DFT results

According to DFT (PBE), Er2CoSn2 (C2/m) has a volume per atom of 23 Å3/atom.
According to WC, HfTa2Si6 (C222) has a mean density of states in a window of roughly ±0.2 eV centred on E_F of 0.215 states/eV per atom.
According to DFT (PBEsol), ordered Ga0.5Al0.5N (P3m1) has a volume per atom of 11 Å3/atom.
According to DFT (PBEsol), a sheet of Sn2S3Se (remark: doubtful) has an electron affinity (EA) of 5.2 eV.
Measurements on NiWO4 (P2/c) find an ordered moment of 2.25 μB (for Ni, by neutron diffraction, on a single crystal). At the vdW-DF level, NiWO4 (P2/c) (spins alternating (100) planes) shows a largest atomic spin magnetic moment of 1.546 μB and an energy with respect to the ferromagnetically initialized state of -25.61 meV per Ni atom.
According to DFT (PBE), ordered Sn0.375Ge0.375Si0.25 (P3m1) (remark: doubtful: it includes the strain energy of another functional's geometry) has a formation energy from the elements of 0.1 eV atom⁻¹.
According to PBE+U, RbPdCoF5 (Imma) has a volume per atom of 17 Å3/atom.
At the r²SCAN+rVV10 level, NbReS2Se2 (P3m1) shows a mean density of states in a window of roughly ±0.2 eV centred on E_F of 0.704 states/eV per atom.